formula  symmetry  system  functional  remark  result  measured
BP  -  free-standing 2D crystal  PBEsol+D3(BJ)  -  E_vac − E_VBM 5.15 eV  -
Al3LiGd  I4mm, #107  -  GGA-PBEsol  -  theoretical density 4.300 g/cm3; average nearest-neighbor distance 2.606 Å; lattice parameter a 4.114 Å; unit cell dimension c 11.19 Å; ⟨dNN⟩ (Li site, 5-fold coordination) 2.517 Å  -
FeNi2Hg3  Fd-3m  -  GGA-PBE  -  lattice parameter a 11.66 Å  -
VHf3O8  Pmmm, #47  -  rSCAN  -  maximum local spin moment 1.057 μB  -
SnTiBa2O6  P4mm, #99  -2% biaxial strain in the (001) plane  GGA-PBE  -  lattice parameter a 5.667 Å; unit cell dimension c 4.302 Å; theoretical density 6.459 g/cm3; average nearest-neighbor distance 2.132 Å; minimum distance from Ba to its nearest neighbors 2.834 Å; distance from Ba to its farthest first-shell neighbor 3.009 Å  -
Al3Ga2BN6  P3m1, #156  -  r²SCAN  -  harmonic mean of the directional hole effective masses 0.679 m₀  -
P2SeS2  -  sheet  HSE  -  calculated electronic band gap 3.23 eV  -
CrWAs2Cl2  P-6m2, #187  -  DFT-LDA  -  net magnetization 0.04 μB/atom  -
MgSiO3  C2/m, #12  +2.25% uniaxial strain along [010]  rigid-ion Morse (force field)  without LO-TO splitting  ω_max(Γ) 917 cm⁻¹  unstrained MgSiO3 (R-3): highest zone-centre phonon = 802 cm⁻¹ (powder, 293 K, Raman spectroscopy)
ordered Mo5Ge1.5Si1.5  Fmm2, #42  -2.4% uniaxial strain along [100]  MACE-MPA-0 (machine-learned potential)  -  strain energy per atom 7.396 meV/atom; uniaxial tensile stress (negative in compression) -6.918 GPa  -
SnGeBi4Se8  -  free-standing 2D crystal, -1.2% biaxial strain in its plane  HSE  -  calculated electronic band gap 0.39 eV  -
TiZrBa2O6  P4/mmm, #123  -  PBEsol0  -  calculated lowest direct bandgap 4.178 eV  -
GaAl2InO6  Cm, #8  -  SevenNet-0 (machine-learned potential)  -  volume 11.3 Å^3/atom  -
bct Sn  I4/mmm, #139  +2.4% biaxial strain in the (110) plane, other dimensions held  GFN1-xTB (tight binding)  doubtful: it relaxed to a cell whose proportions differ from the given one's by over 8%  strain energy per atom 27.65 meV/atom; avg. in-plane stress (+ = tension) 8.772 GPa  -
3C-SiC  F-43m  +0.5% biaxial strain in the (001) plane  PBEsol+D3  without LO-TO splitting  ω_max(Γ) 808 cm⁻¹  unstrained SiC (3C (zinc blende), F-43m): highest zone-centre phonon = 797.5 cm⁻¹ (292 K, FTIR reflectance)
beta-quartz SiO2  -  +2.4% biaxial strain in the (10-10) plane  PET-OMat-S (machine-learned potential)  -  strain energy per atom 10.44 meV/atom; avg. in-plane stress (+ = tension) 4.963 GPa  -
rock-salt LaS  Fm-3m  -  DFT-LDA  without LO-TO splitting  ω_max(Γ) 273 cm⁻¹  -
BaTiO3  I4/m  -  r²SCAN  -  lattice parameter a 12.60 Å; unit cell dimension c 3.847 Å; theoretical density 5.073 g/cm3; average nearest-neighbor distance 1.977 Å  BaTiO3 (perovskite, P4mm): density = 6.02 g/cm³
VWS4  -  free-standing 2D crystal, +1.5% biaxial strain in its plane  GGA-PBE  -  calculated electronic band gap 0.00 eV  -
Ta5W3  P2/m, #10  -  SCAN  -  mean density of states in a window of roughly ±0.2 eV centred on EF 0.771 states/eV per atom  -
InCu2GaO4  P-3m1, #164  -  MACE-MPA-0 (machine-learned potential)  without LO-TO splitting  ω_max(Γ) 658 cm⁻¹  -
BN  P-6m2, #187  -1.6% biaxial strain in the (0001) plane  r2SCAN+rVV10  -  strain energy per atom 17.02 meV/atom; avg. in-plane stress (+ = tension) -19.77 GPa  -
PbBiBa2S6  C2/m, #12  -  GGA-PBE  -  volume 28.6 Å^3/atom  -
MoWS3Se  Cm, #8  +1.5% biaxial strain in the (100) plane  PBE+D3(BJ)  -  me* 0.59 m₀  -